Calculated properties

compound  space group  system  theory  remark  result  lab value
β-cristobalite-type GeO₂  I4̄2d  +2% isotropic strain within the (001) plane  DFT (PBEsol)  -  energy relative to the unstrained cell 0.995 meV/atom; mean in-plane stress, positive in tension 0.645 GPa  -
monoclinic ScIn₂AlN₄  C2/m  -  DFT (r2SCAN)  -  lattice constant a 10.49 Å; lattice constant b 3.171 Å; lattice constant c 5.497 Å; density 6.594 g/cm³; mean distance to the nearest neighbour 2.177 Å; β of the conventional cell 100.1 °  -
monoclinic SrTiO₃  P2₁/m  -  DFT (PBEsol)  -  volume 16.1 Å³/atom  SrTiO3 (Pm-3m): volume = 11.91 Å³/atom (diffraction)
rhombohedral Au₃VS₃Se  R3m  -  MACE-MPA-0 (machine-learned potential)  -  volume 26.8 Å³/atom  -
rhombohedral K₄SSe  R3̄m  -  DFT (PBEsol)  doubtful  hole mass (harmonic mean over directions) 2.997 m_e  -
MgZn4Se2Te3  R3m  +2% uniaxial strain along [1-100]  HSE12  -  lowest optical phonon at the zone centre (negative if imaginary) 29.03 cm⁻¹  -
trigonal ScAgS₂  P3m1  -  DFT (PBEsol)  -  elastic constant C13 65.03 GPa; elastic constant C33 125.9 GPa; elastic constant C44 12.72 GPa; Poisson's ratio (Hill average) 0.381; longitudinal speed of sound in a polycrystal 4.899 km/s; transverse speed of sound in a polycrystal 2.150 km/s  -
monoclinic In₂AlSb₃  Cm  -  DFT (r2SCAN)  -  volume 26.2 Å³/atom  -
Mg2Cd2Zn2Te5S  C2  -  DFT (PBEsol)  -  lowest optical phonon at the zone centre (negative if imaginary) 35.51 cm⁻¹  -
MnCuZn6  P4/mmm  +2% biaxial strain in the (001) plane  PBEsol+DMFT  -  largest lasting moment of a d shell in the paramagnet 2.756 μB; largest instantaneous moment of a d shell 3.023 μB  -
monoclinic Cu₂InGaSe₂Te₂  C2  -1.5% isotropic strain within the (001) plane  PET-OMAD-S (machine-learned potential)  -  lowest optical phonon at the zone centre (negative if imaginary) 47.78 cm⁻¹  -
hexagonal Y₃AuAl₃Si₂  P6̄2m  -  DFT (PBEsol)  -  volume 19.3 Å³/atom  -
KCu2As2  I4/mmm  -  PET-OMat-S (machine-learned potential)  -  volume 19.2 Å³/atom  -
tetragonal Ca₄Zn  I4/mmm  -  PET-OMAD-S (machine-learned potential)  -  bulk modulus 22 GPa  -
monoclinic Ta₂S₅  C2/m  -  MS-PBEl  -  volume 31.5 Å³/atom  -
ZrAlSb2  Amm2  -  hybrid DFT (HSE06)  doubtful: it includes the strain energy of another functional's geometry  formation energy -0.54 eV/atom  -
monoclinic Ba₂YZrO₆  C2/m  -1.2% isotropic strain within the (001) plane  hybrid DFT (HSE06)  -  volume 15.6 Å³/atom  -
AgIr2CuAl4  P4mm  -  PET-OMat-S (machine-learned potential)  without LO-TO splitting  highest zone-center phonon 390 cm-1  -
tetragonal Ga₂MoWO₈F₂  P4̄m2  ε_[100] = -1.6%, uniaxial  DFT (r2SCAN)  -  volume 13.0 Å³/atom  -
YOBr  P4/nmm  on the lattice of LaOBr  G0W0+BSE  -  refractive index at 589 nm with excitons 2.142  -
InAl3Sb4  Pmm2  -0.8% uniaxial strain along [100]  vdW-DF2  -  volume 33.7 Å³/atom  -
tetragonal MgTi₂Pd₃  P4/mmm  -  hybrid DFT (HSE06)  -  density of states within about 0.2 eV of the Fermi level 0.733 states/eV per atom  -
tetragonal TaAgPtZn  I4̄m2  using the TaRhPtZn cell parameters  optB86b-vdW  -  density of states within about 0.2 eV of the Fermi level 0.376 states/eV per atom; mean Fermi velocity 2.885 10⁵ m/s  -
monoclinic HgBe₃S₂Te₂  Cm  -  hybrid DFT (HSE06)  -  density of states within about 0.4 eV of the Fermi level 0.141 states/eV per atom  -
CoPdAg2In  P3m1  -  PET-OMat-S (machine-learned potential)  -  bulk modulus 88 GPa  -
monoclinic GaAl₂N₂As  P2₁  -  DFT (r2SCAN)  -  electron effective mass 0.22 m_e  -
tetragonal AsVO₄  I4₁/amd  -  DFT (LDA)  without LO-TO splitting  highest zone-center phonon 865 cm-1  -
rhombohedral C₂GeSi₇  R3m  -  SCAN+rVV10  -  density of states within about 0.2 eV of the Fermi level 0.104 states/eV per atom  -
cubic FrCsAgScCl₆  F4̄3m  -  PBEsol+SOC  -  lowest optical phonon at the zone centre (negative if imaginary) 43.49 cm⁻¹  -
wurtzite MgSe  -  -1% isotropic strain within the (0001) plane  RS-DDH  -  computed band gap 4.30 eV  unstrained MgSe (zincblende, F-43m): band gap = 4.0 eV
tetragonal YRu₂Ge₂  I4/mmm  -  HISS  -  lowest optical phonon at the zone centre (negative if imaginary) 117.7 cm⁻¹  -
trigonal Sc₂CH₂  P3̄m1  -  DFT (LDA)  -  elastic constant C33 241.2 GPa; elastic constant C44 87.22 GPa; Poisson's ratio (Hill average) 0.223; longitudinal speed of sound in a polycrystal 8.841 km/s; transverse speed of sound in a polycrystal 5.278 km/s; elastic Debye temperature 802.7 K  -